Within PBEsol, In<sub>2</sub>AlP<sub>3</sub> (I-4m2, No. 119) is found to have a lowest optical phonon frequency at Γ (imaginary shown as negative) of 63.56 cm^-1.

ZnSnN2 (R-3m) was studied in PET-OMAD-S+D3(BJ) (machine-learned potential), where its lowest optical phonon frequency at Γ (imaginary shown as negative) equals 111.4 cm^-1.

Within r²SCAN+SOC, ThCu<sub>2</sub>Ge<sub>2</sub> (P4/nmm, No. 129) is found to have an E<sub>form</sub> of -0.52 eV atom⁻¹.

Within B3LYP, Bi<sub>2</sub>Te<sub>3</sub> (R-3m, No. 166) is found to have a calculated energy band gap of 0.92 eV. In experiments on Bi2Te3 (R-3m), the band gap is 0.13 eV (rhombohedral tetradymite, earlier experiments).